First-principles data

## beta-indium(III) selenide (R-3m, rhombohedral), (0001) in-plane biaxial strain of +3%, no out-of-plane cell relaxation
optB88-vdW results
remark: doubtful
density of states within about 0.2 eV of the Fermi level: 0.112 states/eV per atom

## AuAg2Bi2 (Cmce), at 1 GPa
DFT-r2SCAN results
volume: 23.2 Å³/atom

## PbCdSe2 (P3m1)
DFT (LDA) results
remark: without LO-TO splitting
top optical phonon: 188 cm-1

## magnesium nickel carbide (Mg8Ni4C) (Fd-3m, cubic)
DFT-PBE results
net moment: 0.00 μB/atom

## InAlO3 (R3m)
PBE+D3(BJ) results
remark: doubtful
mean electronic relative permittivity: 5.509
long-wavelength refractive index (mean over directions): 2.347

## Th-Ga compound ThGa12 (Fm-3m, cubic)
DFT-PBEsol results
lowest optical phonon at the zone centre (negative if imaginary): -73.45 cm⁻¹

## MgSiN2 (P3m1)
DFT-PBE results
lattice constant a: 3.108 Å
lattice constant c: 5.310 Å
density: 3.005 g/cm³
mean distance to the nearest neighbour: 1.794 Å
experiment: MgSiN2 (Pna21): density = 3.12 g/cm³ (X-ray density, X-ray powder diffraction)

## B5AlN6 (R3, rhombohedral), -1% uniaxial deformation along [0001]
HSE06@PBE results
computed band gap: 6.65 eV

## A-type gadolinium oxide
DFT-PBEsol results
remark: without LO-TO splitting
top optical phonon: 470 cm-1
experiment: Gd2O3 (Ia-3): highest zone-centre phonon = 569 cm⁻¹ (powder, Raman)

## C40 vanadium disilicide
DFT (LDA) results
volume: 12.2 Å³/atom
experiment: volume = 12.82 Å³/atom (diffraction)

## VTa2MoSi8 (P4/mmm)
DFT-r2SCAN results
density of states within about 0.4 eV of the Fermi level: 0.265 states/eV per atom

## lead cadmium iron oxide (Pb2CdFeO4) (Pmmm, orthorhombic)
DFT-r2SCAN results
density of states within about 0.2 eV of the Fermi level: 0.173 states/eV per atom
spin polarisation near the Fermi level: -8.01 %
largest spin moment on one atom: 3.327 μB